Simulation summary

crystal  space group  system  theory  remark  result  lab value
Zr2WMo3N6  P3m1  -  PET-OMat-S (machine-learned potential)  without LO-TO splitting  maximum zone-center phonon frequency (no LO-TO splitting) 834 cm-1  -
Cd4Zn2SSe5  P3m1  -  PBEsol  -  hole effective mass (harmonic mean over directions) 0.225 m₀  -
cubic perovskite AlLaO3  -  uniaxial [110] strain of +3%  r²SCAN+D3(BJ)-ATM+SOC  -  volume per atom 11.0 Å³/atom  unstrained AlLaO3 (Pm-3m): volume = 11.08 Å³/atom (diffraction)
Zn4SSeTe2  Pm  at 1.5 GPa  PBE  -  a-axis length 5.789 Å; cell parameter along the b axis 4.128 Å; c 8.277 Å; ρ 5.270 g/cm³; average distance from each atom to its closest neighbor 2.449 Å  -
WMoSe3Te  -  two-dimensional (2D) nanosheet, uniaxially strained by +1.5% along a shortest lattice vector, transverse dimensions unchanged  PBEsol  -  calculated band gap 1.33 eV  -
Ga5P2Bi3  Imm2  -  WC  -  density of states N(E) averaged over approximately E_F ± 0.2 eV 0.078 states/eV per atom  -
ordered ZrS1.5Te0.5  Pmn21  (010) plane strained biaxially by -2%  rev-vdW-DF2  -  longest Te bond length in the first coordination shell 2.959 Å; perpendicular strain ε_⊥ along the (010) normal 1.333 %  -
AgV5O8  Pmna  -  PBE+U  -  magnetization M 0.71 Bohr magnetons per atom  -
alpha-HgI2  -  -  MACE-MPA-0+D3(BJ) (machine-learned potential)  -  Hill shear modulus 3.05 GPa; E_Hill 8.19 GPa; elastic tensor component C11 18.36 GPa; elastic tensor component C12 4.18 GPa; elastic tensor component C13 6.17 GPa; elastic tensor component C33 10.02 GPa  shear modulus = 5.85 GPa (tetragonal, 293 K, Hill average of single-crystal elastic constants, ultrasonic pulse)
LiPd2Sn  Fm-3m  -  r2SCAN  -  volume per atom 15.7 Å³/atom  volume = 15.36 Å³/atom (diffraction)
BaCaPd4Sb4  I4/mmm  with the lattice vectors of BaCaPd4As4  LDA  -  calculated band gap 0.00 eV  -
TaW2MoS8  P-6m2  -  GFN1-xTB (tight binding)  without LO-TO splitting  maximum zone-center phonon frequency (no LO-TO splitting) 443 cm-1  -
MgCuAl4O8  F-43m  -  PBEsol  -  ρ 4.051 g/cm³; average distance from each atom to its closest neighbor 1.920 Å; a-axis length 8.097 Å; ⟨d⟩ from the Cu site to its 4 NNs 1.952 Å  -
ZrSnH4  R-3m  -  MACE-MPA-0 (machine-learned potential)  -  Hill shear modulus 45.08 GPa; E_Hill 116.9 GPa; elastic tensor component C11 192.0 GPa; elastic tensor component C12 102.6 GPa; elastic tensor component C13 38.23 GPa; elastic tensor component C33 146.9 GPa  -
Cs5Mn2FeO6  I-42d  -  PBE+U  -  max. atomic spin moment m_s 4.400 μB  -
CoIr2Si6  P-3m1  uniaxial [1-100] strain of -2%  optB86b-vdW  -  density of states N(E) averaged over approximately E_F ± 0.2 eV 0.328 states/eV per atom; E_strain 2.286 meV per atom; longitudinal stress in uniaxial tension (+) or compression (−) -2.334 GPa  -
cinnabar HgTe  P3121  -  HSE06  -  calculated smallest direct gap 0.951 eV  HgTe (F-43m): band gap = 0.0 eV (300 K)
Al4TeSeP2  Fmm2  -  SevenNet-l3i5 (machine-learned potential)  -  min. optical phonon freq. at Γ (imag. as negative) -115.3 cm-1  -
FePtNi2  Pmma  -  PET-OMat-S (machine-learned potential)  -  formation energy -0.15 eV atom⁻¹  -
TaHfCN  R3m  -  PBE  -  density of states N(E) averaged over approximately E_F ± 0.2 eV 0.291 states/eV per atom; Fermi velocity averaged over the Fermi surface 7.869 10⁵ m/s  -
Tm2Fe17B3  R-3m  -  PBE  -  a-axis length 8.666 Å; c 12.50 Å  -
Fe2Pt3Ni  P2/m  +3% [001]/[010] shear strain  PBEsol  -  density of states N(E) averaged over approximately E_F ± 0.2 eV 0.970 states/eV per atom; spin polarisation of the electronic states near the Fermi level -54.41 %; max. atomic spin moment m_s 3.031 μB  -
ordered Ge2.5Si0.5N4  I-4  (001) plane strained biaxially by -1%  HSE06@PBE  -  calculated smallest direct gap 3.967 eV  -
zinc-blende GaAs  -  +3% biaxial strain parallel to (001), zero out-of-plane strain  revPBE  -  E_strain 16.69 meV per atom; mean biaxial stress (tension positive) 3.455 GPa  -
CaHfAu2Sn4  P4/mmm  -  PET-OMAD-S (machine-learned potential)  -  min. optical phonon freq. at Γ (imag. as negative) 45.92 cm-1  -
ordered Si0.5Ge0.5  Cm  (001) plane strained biaxially by -1.6%  HSE06@PBE  -  calculated smallest direct gap 1.191 eV  -
Ta3WC4  P-1  C2/m ordered phase, 42% dissimilar pairs  r²SCAN+rVV10  -  density of states N(E) averaged over approximately E_F ± 0.4 eV 0.309 states/eV per atom  -
Fe4Co  Fmmm  +2% biaxial strain in the (001) plane  PBEsol  doubtful  density of states N(E) averaged over approximately E_F ± 0.2 eV 0.800 states/eV per atom; E_strain 9.086 meV per atom  -
Hf2Zr5N7  R-3m  (0001) plane strained biaxially by -2.25%  PBE  -  volume per atom 11.7 Å³/atom  -
MoReTe4  P-6m2  at 0.5 GPa  HSE06  -  max. atomic spin moment m_s 0.951 μB  -
half-Heusler MgPtSb  F-43m  -  LDA  -  formation energy -0.72 eV atom⁻¹  -
PbBi2RuO6  Pmm2  -  PBEsol+U  -  density of states N(E) averaged over approximately E_F ± 0.2 eV 0.240 states/eV per atom  -